First-principles data

At the PET-OMAD-S (machine-learned potential) level, BAl3P2As2 (P3m1) shows a bulk modulus of 85 GPa.
According to PBEsol, cubic BaTiO3 (Pm-3m) has a bulk modulus of 179 GPa. When BaTiO3 (Pm-3m) is measured, the bulk modulus is 200 GPa (cubic perovskite).
At the revPBE level, rock-salt tantalum carbide shows a bulk modulus of 324 GPa. Experiment gives TaC (Fm-3m) a bulk modulus of 330 GPa (298 K, isothermal).
At the PBEsol level, SrSnO3 (strontium stannate) (Pm-3m) (at the lattice parameters of SrTiO3) shows a bulk modulus of 273 GPa.
At the PBEsol level, LiPt2S3 (R-3m) shows a bulk modulus of 50 GPa.
According to PET-OMat-S (machine-learned potential), InBP2 (P3m1) has a bulk modulus of 80 GPa.
According to PBE+D3(BJ), zinc-blende indium antimonide has a bulk modulus of 43 GPa. Measurements on it find a bulk modulus of 48.1 GPa (single crystal, 0 K, ultrasonic pulses).
According to PET-OMat-S (machine-learned potential), Ti5Co11 (P4mm) has a bulk modulus of 166 GPa.
At the MACE-MPA-0 (machine-learned potential) level, PdFeCo3Ni3 (P4mm) shows a bulk modulus of 188 GPa.
According to PET-OMAD-S (machine-learned potential), GaAlNP (P3m1) has a bulk modulus of 110 GPa.
At the MACE-MPA-0 (machine-learned potential) level, MgCd3Zn4O8 (P3m1) shows a bulk modulus of 104 GPa.
At the PBE level, PbMg2SSe2 (P-3m1) shows a bulk modulus of 58 GPa.
According to PET-MAD-S 1.6 (machine-learned potential), wurtzite InAs (P63mc) (on the lattice of InP) has a bulk modulus of 87 GPa. In experiments on unstrained InAs (F-43m), the bulk modulus is 59.1 GPa (300 K, average of literature values).
At the PBE level, Lu2ZnS4 (Fd-3m) (on the lattice of Lu2CdS4) shows a bulk modulus of 49 GPa.
According to PBEsol, Ti4C3N (Pm-3m) has a bulk modulus of 278 GPa.
At the Stillinger-Weber (force field) level, greenockite (cadmium sulfide) shows a bulk modulus of 61 GPa. Experiment gives CdS (P63mc) a bulk modulus of 61.5 GPa.
At the PBEsol level, Mg3PtSe2Te2 (Pmmm) shows a bulk modulus of 64 GPa.
According to PBE+D3(BJ), CdHgBr2I2 (P-4m2) has a bulk modulus of 14 GPa.
At the PBE level, Lu2Zr2O7 pyrochlore shows a bulk modulus of 167 GPa.
According to PET-OMat-S (machine-learned potential), B1 yttrium arsenide has a bulk modulus of 74 GPa.
At the MACE-MPA-0 (machine-learned potential) level, W2MoSi6 (C222) shows a bulk modulus of 303 GPa.
At the EAM (force field) level, hcp copper (P6_3/mmc) shows a bulk modulus of 143 GPa. Experimentally, Cu (Fm-3m) has a bulk modulus of 135.3 GPa (single crystal, from literature single-crystal elastic constants).
According to SevenNet-0 (machine-learned potential), Mg3O2Se (P-3m1) has a bulk modulus of 111 GPa.
At the PBE level, Bi (bismuth) (Im-3m) shows a bulk modulus of 52 GPa. Experiment gives Bi (trigonal, R-3m) a bulk modulus of 32.5 GPa (single crystal, 300 K, Reuss value derived from single-crystal elastic constants).